First-principles data

As measured, Ru2Si3 (P-4c2) has a band gap of 0.44 eV (tetragonal (high-temperature), high-temperature phase, from resistivity, resistivity vs temperature). Within hybrid DFT (HSE06), tetragonal ruthenium sesquisilicide is found to have a calculated Eg^dir of 0.893 eV.
Within CAM-B3LYP, Ag₂CdGeSSe₃ (Cm) is found to have a calculated Eg^dir of 3.495 eV.
In experiments on unstrained Ga0.25Al0.75As (alloy, F-43m), the smallest direct gap is 2.42 eV (300 K, Schottky barrier photoresponse). GaAl3As4 (R3m) (-1% biaxial strain in the (0001) plane) was studied in HSEsol, where its calculated Eg^dir equals 2.138 eV.
C₅₂H₃₂N₆ (P-1) was studied in DD-RSH-CAM, where its calculated Eg^dir equals 3.628 eV.
In the lab, GaPO4 (P3121) shows a band gap of 7.1 eV. Within GW (G₀W₀@r2SCAN), CrVO4-type gallium phosphate is found to have a calculated Eg^dir of 6.528 eV.
Within DD-r2SCANH, C8H6S2 (P21/c) (-1.5% uniaxial strain along [001]) is found to have a calculated Eg^dir of 4.847 eV.
Within hybrid DFT (HSE06), BaSrAl₄S₈ (C222) ((100)-plane biaxial strain: +2%, cell clamped out of plane) is found to have a calculated Eg^dir of 4.887 eV, an energy difference ΔE with respect to the unstrained lattice of 4.393 meV atom⁻¹ and an average in-plane normal stress (+ tensile, − compressive) of 1.362 GPa.
B1 magnesium sulfide was studied in hybrid DFT (HSE06), where its calculated Eg^dir equals 4.830 eV.
Sn3ZrS3Se5 (Cm) was studied in DFT (r2SCAN), where its calculated Eg^dir equals 0.847 eV.
CdGaSbS (R3m) was studied in r2SCANh, where its calculated Eg^dir equals 0.983 eV.
Within r2SCAN+D3(BJ), C₆H₁₄N₄O₆ (P2₁/c) ((100)-plane biaxial strain: +4.5%, cell clamped out of plane) is found to have a calculated Eg^dir of 3.614 eV.
Within HSE06+D3(BJ), C9H5N (P-1) (at 0.5 GPa) is found to have a calculated Eg^dir of 3.847 eV.